First-principles data

1. Nb6C [C2/m]: DFT (r2SCAN) average volume per atom 16.7 Å³ per atom
2. TiTa2VCr5 [P-3m1]: DFT (r2SCAN) average volume per atom 13.7 Å³ per atom
3. MgZrAs2Se6 [R3]: r2SCAN+rVV10 average volume per atom 24.2 Å³ per atom
4. Be4Ni3Al5O16 [P1]: r2SCAN+U average volume per atom 8.3 Å³ per atom
5. FeTiSnO6 [P21]: r2SCAN+U+rVV10 average volume per atom 11.4 Å³ per atom
6. NiVO2 [R-3m]: hybrid DFT (HSE06) average volume per atom 9.6 Å³ per atom
7. Mg2SnPBr3 [P-3m1]: r2SCAN+rVV10 average volume per atom 24.8 Å³ per atom
8. Ag2Cu2O3 [I41/amd]: hybrid DFT (HSE06) average volume per atom 13.4 Å³ per atom; vs observed: volume 13.22 Å³/atom (diffraction)
9. Mn4Os2O9 [P-3c1]: r2SCAN+U average volume per atom 11.3 Å³ per atom
10. GaBN2 [Pm]: DFT (r2SCAN) average volume per atom 10.2 Å³ per atom
11. B5O3N3 [Cc]: DFT (r2SCAN) average volume per atom 9.8 Å³ per atom
12. Ag3PdGaO4 [P21/m]: DFT (r2SCAN) average volume per atom 13.2 Å³ per atom
13. MoCuSi2 [C2/c]: DFT (r2SCAN) average volume per atom 13.0 Å³ per atom
14. Ta4CuC [Pm]: DFT (r2SCAN) average volume per atom 14.9 Å³ per atom
15. Ga7Ge2 [Fmm2]: DFT (r2SCAN) average volume per atom 20.3 Å³ per atom
16. carbon monoxide [P213]: r2SCAN+rVV10 average volume per atom 20.1 Å³ per atom
17. SrOs2O6 [P-31m]: DFT (r2SCAN) average volume per atom 14.0 Å³ per atom
18. Zr3CO4 [P21/m]: r2SCAN+rVV10 average volume per atom 12.0 Å³ per atom
19. Fe18Al20Ge [P2/m]: DFT (r2SCAN) average volume per atom 13.2 Å³ per atom
20. HfWO4 [P21/c]: DFT (r2SCAN) average volume per atom 11.8 Å³ per atom
21. Zn2GaMoO5 [P3m1]: DFT (r2SCAN) average volume per atom 11.4 Å³ per atom
22. (BF3)(PF3) [P21]: r2SCAN+rVV10 average volume per atom 14.3 Å³ per atom
23. TiNbAs [Pnma]: DFT (r2SCAN) average volume per atom 16.7 Å³ per atom
24. KTcAs [P4/nmm]: DFT (r2SCAN) average volume per atom 29.1 Å³ per atom
25. SrNb2 [I4/mmm]: DFT (r2SCAN) average volume per atom 29.9 Å³ per atom
26. Ta3N2 [P63/mcm]: DFT (r2SCAN) average volume per atom 12.3 Å³ per atom
27. Sr3La2As4 [C2/m]: DFT (r2SCAN) average volume per atom 32.3 Å³ per atom
28. AuGa3O6 [P21/c]: hybrid DFT (HSE06) average volume per atom 10.9 Å³ per atom
29. ScZrMn3Co [P63mc]: DFT (r2SCAN) average volume per atom 15.5 Å³ per atom
30. iron sesquioxide [Cmc21]: r2SCAN+U average volume per atom 15.9 Å³ per atom; vs observed: Fe2O3 (R-3c): volume 10.09 Å³/atom (diffraction)
31. 2H-NbTe2 [P63/mmc]: r2SCAN+rVV10 average volume per atom 27.4 Å³ per atom; vs observed: NbTe2 (C2/m): volume 26.20 Å³/atom (diffraction)
32. La3B2 [R-3]: DFT (r2SCAN) average volume per atom 24.4 Å³ per atom